Computed values

| Formula | Space group | System | Functional | Remark | Result | experiment |
|---|---|---|---|---|---|---|
| cadmium scandium sulfide CdSc2S4 | Aem2, No. 39 | - | DFT (PBE) | doubtful | electron effective mass 1.36 m_e | - |
| lead zirconium titanium oxide Pb2ZrTiO6 | P4/mcc, No. 124 | - | SevenNet-0+D3(BJ) (machine-learned potential) | - | highest zone-centre vibration of the computed cell 807.3 cm⁻¹; energy relative to the I4/m order 13.07 meV/atom | - |
| rock-salt BaO | Fm-3m, No. 225 | - | DFT (PBEsol) | - | static dielectric constant 73.1 | static permittivity 34 (dielectric measurement up to radio frequencies) |
| magnesium titanium oxide MgTiO3 | R-3, No. 148 | at the lattice parameters of MgSnO3 | hybrid DFT (HSE06) | - | calculated band gap 5.06 eV | unstrained MgTiO3 (geikielite, R-3): band gap 3.7 eV |
| CoPtAgAl | F-43m | - | DFT (r2SCAN) | doubtful | density of states within about 0.2 eV of the Fermi level 0.411 states/eV per atom; largest spin moment on one atom 1.804 μB | - |
| Pd6Li6Zn2SnGe | Fmm2 | - | PET-OMat-S (machine-learned potential) | - | shear modulus (Hill average) 24.95 GPa; Young's modulus (Hill average) 68.04 GPa | - |
| titanium zirconium nitride TiZr5N6 | P-6m2, No. 187 | - | DFT (PBEsol) | - | calculated band gap 0.00 eV | - |
| wurtzite InP | P6_3mc, No. 186 | under an applied pressure of 1.5 GPa | DFT (PBE) | - | calculated smallest direct gap 0.634 eV | InP (P63mc): band gap 1.42 eV (nanostructure, 300 K, photoluminescence) |